When Cu3GaSr4 (P-6m2) (wavelength: 555, thickness: 10) is calculated with PBEsol, from the optical spectrum, the free-carrier plasma frequency ωp is 3.27 eV.

We ran r²SCAN, from the optical spectrum on TiPd8 (I4/mmm) and found that its free-carrier plasma frequency ωp is 5.02 eV.

When AlO5Ti2 (Cmcm) is calculated with r²SCAN, from the optical spectrum, the free-carrier plasma frequency ωp is 1.54 eV.

When Zr4C2NH (R-3m) is calculated with r²SCAN+rVV10, from the optical spectrum, the free-carrier plasma frequency ωp is 3.01 eV.

We ran r²SCAN, from the optical spectrum on Ba2BrF2 (P4/nmm) and found that its free-carrier plasma frequency ωp is 1.60 eV.

We ran r²SCAN, from the optical spectrum on Au7Rb3 (Cmmm) and found that its free-carrier plasma frequency ωp is 3.40 eV.

We ran r²SCAN, from the optical spectrum on Cu3S2 (Pn-3m) and found that its free-carrier plasma frequency ωp is 3.89 eV.

When AuNbZr2 (P4_2/mmc) (wavelength: 633, thickness: 10) is calculated with r²SCAN, from the optical spectrum, the free-carrier plasma frequency ωp is 3.64 eV.

When D023 MgAg3 (I4/mmm) is calculated with r²SCAN, from the optical spectrum, the free-carrier plasma frequency ωp is 7.51 eV.

We ran PBEsol, from the optical spectrum on Al2CaPd2 (P4/nmm) (wavelength: 633, thickness: 10) and found that its free-carrier plasma frequency ωp is 5.10 eV.

When HgNa (Fd-3m) is calculated with r²SCAN, from the optical spectrum, the free-carrier plasma frequency ωp is 5.45 eV.

When Li2SbTe9 (P-3m1) is calculated with r²SCAN+rVV10, from the optical spectrum, the free-carrier plasma frequency ωp is 5.40 eV.

When Ag3O2 (Immm) (wavelength: 633, thickness: 10) is calculated with PBEsol, from the optical spectrum, the free-carrier plasma frequency ωp is 3.03 eV.

When Pt4CuBi4 (P-6m2) is calculated with r²SCAN+rVV10, from the optical spectrum, the free-carrier plasma frequency ωp is 6.07 eV.

We ran PBE, from the optical spectrum on C6LuY2 (I4/mmm) (wavelength: 633, thickness: 10) and found that its free-carrier plasma frequency ωp is 6.86 eV.

We ran r²SCAN, from the optical spectrum on HfSbV (I4/mmm) and found that its free-carrier plasma frequency ωp is 2.74 eV.

As measured, O3SrV (Pm-3m) has a plasma energy of 2.42 eV (film, Drude fit to infrared ellipsometry). We ran r²SCAN, from the optical spectrum on cubic O3SrV and found that its free-carrier plasma frequency ωp is 3.26 eV.

When InLiMg2 (I4/mmm) (wavelength: 250, thickness: 10) is calculated with PBE, from the optical spectrum, the free-carrier plasma frequency ωp is 6.33 eV.

When Th2SbAsN2 (P-4m2) is calculated with r²SCAN+rVV10, from the optical spectrum, the free-carrier plasma frequency ωp is 4.49 eV.

We ran PBEsol, from the optical spectrum on In2LiMg (I4/mmm) (wavelength: 250, thickness: 10) and found that its free-carrier plasma frequency ωp is 8.29 eV.

When KZr2Te6 (Immm) is calculated with r²SCAN+rVV10, from the optical spectrum, the free-carrier plasma frequency ωp is 4.07 eV.

We ran r²SCAN, from the optical spectrum on Cd2Hg (I4/mmm) (wavelength: 886, thickness: 10) and found that its free-carrier plasma frequency ωp is 8.01 eV.

We ran PBE, from the optical spectrum on BMg5 (P6/mmm) (wavelength: 250, thickness: 10) and found that its free-carrier plasma frequency ωp is 5.18 eV.

When MgPdSn (P6_3mc) is calculated with r²SCAN, from the optical spectrum, the free-carrier plasma frequency ωp is 6.70 eV.

We ran PBEsol, from the optical spectrum on LuMgPd2 (P4/mmm) (wavelength: 633, thickness: 10) and found that its free-carrier plasma frequency ωp is 6.17 eV.

When hexagonal CuSe is calculated with r²SCAN, from the optical spectrum, the free-carrier plasma frequency ωp is 3.26 eV.

We ran PBE, from the optical spectrum on Zr3Ru2Pd (Cmmm) (wavelength: 633, thickness: 10) and found that its free-carrier plasma frequency ωp is 4.55 eV.

We ran r²SCAN, from the optical spectrum on Li4Si4Y3 (Immm) and found that its free-carrier plasma frequency ωp is 2.70 eV.

When NaCu2O3 (Cmmm) is calculated with r²SCAN, from the optical spectrum, the free-carrier plasma frequency ωp is 3.36 eV.

When NiAs-type BiPt is calculated with r²SCAN+rVV10, from the optical spectrum, the free-carrier plasma frequency ωp is 7.26 eV.

When PdTe (P63/mmc) (wavelength: 633, thickness: 10) is calculated with PBEsol, from the optical spectrum, the free-carrier plasma frequency ωp is 5.70 eV.

When AuK2 (Pnma) is calculated with r²SCAN, from the optical spectrum, the free-carrier plasma frequency ωp is 2.57 eV.